(010) TiMo₂ surface [P2₁/m, No. 11], 8.8 Å film; DFT (PBEsol); theoretical band gap 0.0 eV
SnO2, (001) film, about 8 Å thick; PBE0@PBE; theoretical band gap 2.9 eV
alpha-NaVO₃; HSE06 hybrid DFT; theoretical band gap 4.8 eV [measured: band gap = 3.1 eV (powder, 295 K, diffuse reflectance)]
Ga₂Al₂NP₃ [Cm, No. 8]; PBE0@PBE; theoretical band gap 2.4 eV